Compound  Symmetry  Method  Remark  Volume per atom [A^3/atom]  expt.
Au2Cu  P-3m1, #164  EAM (force field)  -  14.9  -
wurtzite GaN  P63mc  DFT-PBE  -  11.7  volume = 11.52 Å³/atom (diffraction)
CsRbSnI2Br4  I-4m2, #119  DFT (LDA)  -  34.8  -
HfTiO4  P2/c  DFT-PBEsol  -  12.6  -
Ta2Fe2BiSb  P-4m2, #115  rSCAN  -  17.8  -
Mg3ZnSi4N8  P1, #1  DFT-PBEsol  -  10.6  -
Cu2ScN2I  I-4m2, #119  DFT-PBE  -  14.7  -
In3AsSb2  P3m1, #156  SevenNet-l3i5 (machine-learned potential)  -  34.3  -
Ta3WMo2  Amm2  PET-OMAD-S (machine-learned potential)  -  16.5  -
magnesium antimonate  C2/m, #12  DFT-PBEsol  -  12.4  MgSb2O6 (P42/mnm): volume = 10.97 Å³/atom (diffraction)
SrCaTi2O6  I-42m, #121  DFT-PBEsol  -  11.4  -
BaPtSb3  Fmm2  MACE-MPA-0 (machine-learned potential)  doubtful: it relaxed to a cell whose proportions differ from the given one's by over 8%  28.8  -
tantalum  Im-3m, #229  DFT-PBEsol  -  17.7  volume = 18.01 Å³/atom (diffraction)
Cd3TeSSe  Cm, #8  Stillinger-Weber (force field)  -  28.6  -
NiMg  Pm-3m, #221  DFT (LDA)  -  13.2  -
Hf3TiO8  I-42m, #121  PET-MAD-S 1.6 (machine-learned potential)  -  10.9  -